Q: What does r2SCAN+SOC give for orthorhombic Lu2S2Se [Immm]?
A: The calculated band gap is 2.07 eV.

Q: What does r²SCAN give for trigonal CaAg2Se2 [P-3m1]?
A: The formation energy from the elements is -0.99 eV atom⁻¹.

Task: estimate the GGA-PBEsol result for tetragonal Fr2AsOClF4 [I4mm].
Answer: CBM effective mass 0.94 m₀

Q: What does r²SCAN give for trigonal Ti3Ta3C2N4 [P3m1]?
A: The theoretical density is 10.32 g/cc, the nearest-neighbor distance averaged over all atoms is 2.151 angstrom, the cell parameter a is 3.068 angstrom, the cell parameter along the c axis is 15.13 angstrom and the average distance from the Ta site to its 6 nearest neighbors is 2.201 angstrom.

Task: estimate the GGA-PBEsol result for monoclinic Ba2Sn3O8 [C2/m] (+1.5% biaxial (001) strain at constant perpendicular cell length).
Answer: calculated band gap 2.12 eV

Task: estimate the rVV10 result for LiMn3S4F2 [P-3m1] (-1% uniaxial strain along [11-20]).
Answer: density of states within about 0.2 eV of the Fermi energy 0.380 states/eV per atom, DOS spin polarization near E_F 65.22 %, maximum site-projected spin moment 3.995 μB, total energy per atom referenced to zero strain 0.315 meV per atom and uniaxial stress σ (positive in tension) -0.713 GPa

Q: What does r²SCAN give for zinc-blende magnesium telluride (uniaxial [001] strain of +2%)?
A: The mean atomic volume is 33.9 Å³/atom.
In experiments on unstrained MgTe (P63mc), the volume is 32.42 Å³/atom (diffraction).

Q: What does LDA give for BaMgOPo [P63mc] (+3% biaxial strain in the (0001) plane)?
A: The mean atomic volume is 28.0 Å³/atom.

Task: estimate the LDA (VWN) result for tetragonal Na2Li2Cl3Br [P4/mmm] (remark: doubtful: it includes the strain energy of another functional's geometry).
Answer: alloy formation enthalpy from the Pm-3m parent compounds Li4Cl3Br and Na4Cl3Br 28.37 meV per atom

Q: What does GGA-PBEsol give for tetragonal AgCu2Al4 [I4/mmm] (remark: without LO-TO splitting)?
A: The ω_max(Γ) is 360 1/cm.

Task: estimate the OFR2 result for Mg3AlB8 [P6/mmm].
Answer: mean atomic volume 9.2 Å³/atom

Q: What does r²SCAN give for tetragonal Ba5Sb2OTe [P4/mmm]?
A: The formation energy from the elements is -1.83 eV atom⁻¹.